Computed values

| Formula | Space group | Case | Functional | Remark | Result | experimental value |
|---|---|---|---|---|---|---|
| cubic MoRu3 | Pm-3m | - | DFT-PBEsol | - | average volume per atom 14 Å^3/atom | - |
| trigonal AlTiO3 | P3m1 | - | DFT (LDA) | doubtful | density of states within about 0.2 eV of the Fermi energy 0.281 states/eV per atom; spin polarization near the Fermi level 54.45 % | - |
| TeMoO6 | P4mm | - | PW91 | - | average volume per atom 14 Å^3/atom | - |
| W3S4Se2 | - | 2D form | DFT-HSE06 | - | electron affinity 3.4 eV | - |
| GeSi4 | R3m | +1.5% biaxial strain in the (0001) plane, other dimensions held | DFT-PBEsol | - | mean distance to the closest neighbouring atom 2.377 angstrom; min. Si–1NN distance 2.359 angstrom; longest Si–neighbour distance in the first coordination sphere 2.414 angstrom | - |
| tetragonal TiGa | P4/mmm | in the MnGa lattice | DFT-PBE | - | density of states within about 0.2 eV of the Fermi energy 0.636 states/eV per atom; average electron speed at the Fermi level 4.549 10⁵ m/s | - |
| rhombohedral GaAlSb2 | R3m | - | DFT-PBE | - | unit cell dimension a 4.401 angstrom; c 21.53 angstrom; density 4.693 g/cm³; mean distance to the closest neighbouring atom 2.693 angstrom | - |
| trigonal NiAl2 | P-3m1 | - | DFT-PBEsol | - | density of states within about 0.2 eV of the Fermi energy 0.403 states/eV per atom; average electron speed at the Fermi level 5.992 10⁵ m/s | - |
| cubic MgAu | Pm-3m | in the LiAu lattice | RPBE | - | density of states within about 0.2 eV of the Fermi energy 0.268 states/eV per atom | - |
| orthorhombic AuSn8Sb | C222 | - | SCAN | doubtful: the k-mesh, or the interpolation on it, may be too coarse | density of states within about 0.2 eV of the Fermi energy 0.508 states/eV per atom | - |
| rhombohedral Li2TaNbO6 | R-3 | +1% strain applied along the [1-100] axis | PW91 | - | energy relative to the unstrained structure 0.718 meV per atom; applied uniaxial stress (σ > 0 for tension) 2.094 GPa | - |
| trigonal W2MoReS8 | P3m1 | - | GFN1-xTB (tight binding) | doubtful: it relaxed to a cell whose proportions differ from the given one's by over 8% | density of states within about 0.4 eV of the Fermi energy 0.215 states/eV per atom | - |
| ZnTe | - | - | DFT-PBE | - | me* 0.08 m0 | electron mass = 0.12 m_e (cubic (Td), single crystal) |
| cubic LaScO3 | - | - | DFT-PBE | - | energy per atom referenced to the P2/m structure -15.15 meV per atom | - |
| VAsCl | - | 2D form, in the VAsBr lattice | DFT-PBE | doubtful | electron work function 5.0 eV | - |
| rock-salt InN | Fm-3m | - | r²SCAN+rVV10 | - | average volume per atom 13 Å^3/atom | InN (P63mc): volume = 15.39 Å³/atom (diffraction) |
| hexagonal AlBNP | P-6m2 | +3% [1-100]/[11-20] shear strain | DFT (LDA) | - | calculated minimum direct band gap 0.928 eV | - |
| hexagonal MoSTe | P63mc | - | vdW-DF | - | bulk modulus 35 GPa | - |
| tetragonal CuGeO2 | P4/nmm | - | rev-vdW-DF2 | - | average volume per atom 13 Å^3/atom | - |
| hexagonal LiRh | P-6m2 | (0001)-plane biaxial strain: -3% | DFT-PBEsol | - | average volume per atom 12 Å^3/atom | - |
| rhombohedral CaPbSe2 | R-3m | - | MACE-MPA-0 (machine-learned potential) | without LO-TO splitting | top zone-centre optical mode 183 cm⁻¹ | - |
| orthorhombic MnZn3SeTe3 | Amm2 | - | DFT (LDA) | - | me* 1.07 m0 | - |
| tetragonal In4AlPSb4 | P4mm | - | DFT-PBEsol | - | density of states within about 0.2 eV of the Fermi energy 0.449 states/eV per atom | - |
| monoclinic Ta3NbN4O4 | Cm | (001)-plane biaxial strain: +1% | DFT-r2SCAN | - | calculated minimum direct band gap 2.558 eV | - |